First-principles data

When tetragonal Mo2B [I4/mcm] is calculated with r²SCAN, the formation energy is -0.33 eV atom⁻¹. When it is measured, the formation enthalpy is -106.8 kJ/mol (tetragonal). When BaTeF [P4/nmm] is calculated with r²SCAN, the formation energy is -2.67 eV atom⁻¹. When IrSi3As3 [Cmc2_1] is calculated with r²SCAN, the formation energy is -0.32 eV atom⁻¹. We ran rev-vdW-DF2 on ZrSiTe [P4/nmm] and found that its formation energy is -0.83 eV atom⁻¹. When SrMgZnN2 [P3] is calculated with r²SCAN, the formation energy is -0.67 eV atom⁻¹. We ran r²SCANh on La3CI6 [P-1] and found that its formation energy is -1.62 eV atom⁻¹. When ScTi2N3 [P-3m1] is calculated with r²SCAN, the formation energy is -2.02 eV atom⁻¹. When ScMn3Co4Sb4 [P-43m] is calculated with r²SCAN, the formation energy is -0.28 eV atom⁻¹. When SnO2 [Pnma] (no spin) is calculated with PBE0, the formation energy is -1.61 eV atom⁻¹. As measured, SnO2 (P42/mnm) has a formation enthalpy of -570 kJ/mol. When B2P2H7F3 [P1] is calculated with r²SCAN+rVV10, the formation energy is -0.96 eV atom⁻¹. When Mg4Nb2WO12 [R-3] is calculated with r²SCAN, the formation energy is -2.86 eV atom⁻¹. We ran r²SCAN on TlHf2V3O12 [R-3c] and found that its formation energy is -2.86 eV atom⁻¹. We ran r²SCAN+rVV10 on Cs6Ta5ReOCl2F32 [P1] and found that its formation energy is -3.31 eV atom⁻¹. When AgSbSe [Pnma] is calculated with r²SCAN+rVV10, the formation energy is -0.09 eV atom⁻¹. When Ag3Cu8AuO6 [C2/m] is calculated with r²SCAN+U, the formation energy is -0.46 eV atom⁻¹. When RbAsP2O7 [C2] is calculated with r²SCAN, the formation energy is -2.09 eV atom⁻¹. We ran r²SCAN on Na4MgN [P4/nmm] and found that its formation energy is -0.16 eV atom⁻¹. We ran r²SCAN on YAlO [P4/nmm] and found that its formation energy is -2.16 eV atom⁻¹. When Ti3B2S2 [P-6m2] is calculated with r²SCAN, the formation energy is -1.39 eV atom⁻¹. We ran r²SCAN on Mo2Si [P6_222] and found that its formation energy is -0.33 eV atom⁻¹. When wolframite-type FeWO4 is calculated with r²SCAN, the formation energy is -2.05 eV atom⁻¹. As measured, FeWO4 (P2/c) has a formation enthalpy of -1155 kJ/mol (powder, 298.15 K). We ran r²SCANh on SrAl13Bi3Sb10Te [P3m1] and found that its formation energy is -0.34 eV atom⁻¹. When Hf2TiO6 [C2/c] is calculated with r²SCAN, the formation energy is -3.63 eV atom⁻¹. When La3Bi [Pm-3m] is calculated with r²SCAN, the formation energy is -0.61 eV atom⁻¹. When Hf3B4Se [P-6m2] is calculated with r²SCAN, the formation energy is -1.07 eV atom⁻¹. When Co2Ni [Cmcm] is calculated with r²SCAN, the formation energy is -0.01 eV atom⁻¹. We ran r²SCAN on In3SnO6 [R3] and found that its formation energy is -1.70 eV atom⁻¹. We ran r²SCAN on DyCdGa [P6_3mc] and found that its formation energy is -0.59 eV atom⁻¹. When SiBCP [P3m1] is calculated with r²SCAN, the formation energy is -0.26 eV atom⁻¹. When V3Si2N6 [R3m] is calculated with r²SCAN, the formation energy is -1.19 eV atom⁻¹. We ran HSE06 on Ga6N [Immm] and found that its formation energy is 0.08 eV atom⁻¹. We ran r²SCAN on Y2Si7O2 [R-3m] and found that its formation energy is -1.28 eV atom⁻¹.